compound; symmetry; case; experiment; theory; remark; result
WMo2N3; P-6m2; +1% biaxial strain in the (11-20) plane; -; DFT (r2SCAN); -; "average DOS within approximately ±0.4 eV of the Fermi level 0.463 states/eV per atom; E_strained − E_unstrained 4.596 meV/atom; avg. in-plane stress (+ = tension) 7.393 GPa"
Ba2TiTaO6; P4/mmm; -; -; PBE+rVV10L; -; cell volume per atom 14 Å³ per atom
B2 PdCu; Pm-3m; at 6 GPa; PdCu (Pm-3m) at ambient pressure: band gap = 0 eV (metallic, no gap); DFT (r2SCAN); -; computed VBM–CBM gap 0.0 eV
In5AlN6; P31m; -; -; DFT (r2SCAN); -; "a 6.008 Å; cell parameter along the c axis 5.596 Å; density 6.503 g/cc; nearest-neighbor distance averaged over all atoms 2.044 Å"
Na6CTe; R-3m; -; -; AM05; -; average DOS within approximately ±0.2 eV of the Fermi level 0.361 states/eV per atom
In3AlGa2N6; P31m; -3% uniaxial strain along [0001]; -; DFT-PBEsol; -; "hole effective mass (harmonic mean over directions) 0.307 m₀; E_strained − E_unstrained 9.763 meV/atom; longitudinal stress in uniaxial tension (+) or compression (−) -7.656 GPa"
MgGaSe2I; P2/m; -; -; B3LYP; -; computed VBM–CBM gap 1.6 eV
Mo3ReS4Se4; Pm; +2.4% biaxial strain in the (001) plane, other dimensions held; -; DFT (LDA); -; average DOS within approximately ±0.4 eV of the Fermi level 0.288 states/eV per atom
PdAu; R-3m; +1.5% biaxial strain in the (0001) plane; -; BLYP; -; computed VBM–CBM gap 0.0 eV
CdZn3O4; Pm; -; -; DFT-PBE; -; cell volume per atom 13 Å³ per atom
In3GaO6; R3; +1.2% biaxial strain in the (0001) plane; -; HSEsol; -; computed VBM–CBM gap 2.4 eV
Mn2Fe2PtNi5; P4mm; +1% uniaxial strain along [001]; -; r2SCAN+rVV10; -; computed VBM–CBM gap 0.0 eV
W2MoS5Se; -; two-dimensional structure; -; DFT-PBE; doubtful; electron affinity 4.0 eV
pyrolusite (manganese dioxide); -; -1.5% biaxial strain in the (100) plane; -; DFT-PBE; -; net magnetic moment μ 0.0 Bohr magnetons per atom
InNbS4; I-4; -; -; B3LYP; -; computed lowest direct band-gap energy E_dir 2.495 eV
tetragonal tungsten trioxide; P4/nmm; -1.5% biaxial strain in the (110) plane; unstrained WO3 (P21/c): band gap = 2.6 eV; DFT-PBEsol; -; computed VBM–CBM gap 0.4 eV
trinickel boride; R-3c; -; -; SevenNet-0 (machine-learned potential); -; "Hill shear modulus 39.98 GPa; isotropic Young's modulus in the Voigt–Reuss–Hill (VRH) scheme 111.8 GPa; single-crystal elastic constant C11 235.7 GPa; single-crystal elastic constant C12 164.3 GPa; single-crystal elastic constant C13 154.4 GPa; single-crystal elastic constant C33 236.7 GPa"
TiCrAlC; P6_3mc; -; -; PET-OMat-S (machine-learned potential); -; lowest ω_opt(Γ) (< 0 if imaginary) 97.84 1/cm
Al5InGa2Sb2As6; Pm; -2% uniaxial strain along [010]; -; MACE-MPA-0 (machine-learned potential); -; "E_strained − E_unstrained 2.467 meV/atom; longitudinal stress in uniaxial tension (+) or compression (−) -1.559 GPa"
Fe2SiP; Pmc21; spins ferromagnetic; -; DFT-PBE; -; "average DOS within approximately ±0.2 eV of the Fermi level 0.647 states/eV per atom; DOS spin polarization near EF -59.48 %; largest on-site spin moment 0.826 μ_B"
Mg2Cd2SSeTe2; Pmm2; -1% biaxial strain in the (001) plane; -; DFT (r2SCAN); -; conduction-band effective mass 0.18 m₀
chalcopyrite CuGaTe2; I-42d; -; band gap = 1.24 eV (chalcopyrite, direct); DFT (r2SCAN); -; computed lowest direct band-gap energy E_dir 0.790 eV
ZrTiCo2Bi2; P-4m2; -; -; DFT-PBEsol; -; lowest ω_opt(Γ) (< 0 if imaginary) 72.30 1/cm
SmMn2Si2; I4/mmm; -3% biaxial strain in the (001) plane; -; DFT-PBEsol; without LO-TO splitting; highest phonon wavenumber at q = 0 (without LO–TO splitting) 403 1/cm
tantalum ditelluride; -; two-dimensional structure; -; DFT-PBEsol; -; "nearest-neighbor distance averaged over all atoms 2.777 Å; vertical distance between the top and bottom atoms 3.676 Å; a 3.605 Å; average nearest-neighbor distance at the 3-coordinate Te site 2.777 Å"
Cs2BaTiS4; P-3m1; -; -; RPBE; -; formation energy -1.3 eV per atom
Sr6SiGeO2; Imm2; -; -; DFT-PBE; -; computed VBM–CBM gap 0.2 eV
defect chalcopyrite cadmium indium telluride; I-4; on the lattice of CdGa2Te4; unstrained CdIn2Te4 (I-4): smallest direct gap = 1.25 eV (293 K, unpolarized, optical absorption); optB88-vdW; -; computed lowest direct band-gap energy E_dir 0.800 eV
barium orthostannate; I4/mmm; -; -; TASK; -; computed lowest direct band-gap energy E_dir 4.147 eV
MgZnHfSe4; C2/m; -; -; SevenNet-0 (machine-learned potential); -; cell volume per atom 24 Å³ per atom
InTaC2; P6_3mc; -; -; DFT-PBEsol; -; hole effective mass (harmonic mean over directions) 1.343 m₀
In5GaN6; Pmm2; -; -; DFT (r2SCAN); -; θD from elastic constants 406.6 K